First-principles data

Si6Sn3Ge2C (space group No. 143) | PET-MAD-S 1.6 (machine-learned potential) | volume per atom: 22 A^3/atom
SiC2N4 (space group Pn-3m) | WC | volume per atom: 21 A^3/atom
ZrPtSi (space group No. 216) | DFT (PBEsol) | volume per atom: 19 A^3/atom [experimental value: ZrPtSi (Pnma): volume = 16.17 Å³/atom (295 K, diffraction)]
TaGeSi (space group No. 8) | MACE-MPA-0 (machine-learned potential) | volume per atom: 16 A^3/atom
zinc-blende ZnSe (space group No. 216) | MACE-MPA-0+D3(BJ) (machine-learned potential) | volume per atom: 23 A^3/atom [experimental value: volume = 22.76 Å³/atom (diffraction)]
Mg6SeSTe4 (space group C2/m) | DFT (PBEsol) | volume per atom: 23 A^3/atom
SnGeSb4Te8 (space group No. 8) | PET-MAD-S 1.6+D3(BJ) (machine-learned potential) | volume per atom: 32 A^3/atom
YBi2SbS6 (space group No. 8) | PET-OMat-S+D3(BJ) (machine-learned potential) | volume per atom: 25 A^3/atom
CoMg3ZnO5 (space group No. 44) | rigid-ion Morse (force field) | volume per atom: 9 A^3/atom
tetragonal hafnium dihydride | PBE+SOC | volume per atom: 9 A^3/atom [experimental value: volume = 8.77 Å³/atom (diffraction)]
ZrTi3O8 (space group No. 65) | SevenNet-l3i5 (machine-learned potential) | volume per atom: 11 A^3/atom
Cd3Mg3S4Se2 (space group P3m1) | DFT-LDA | volume per atom: 25 A^3/atom
Pd2GeSi (space group No. 31) | PET-OMAD-S (machine-learned potential) | volume per atom: 15 A^3/atom
In2GaAlAsN3 (space group No. 6) | DFT-LDA | volume per atom: 15 A^3/atom
CuRu3 (space group No. 221) | PET-OMat-S (machine-learned potential) | volume per atom: 13 A^3/atom
Y2AlSnSi2 (space group No. 2) | DFT (PBEsol) | volume per atom: 21 A^3/atom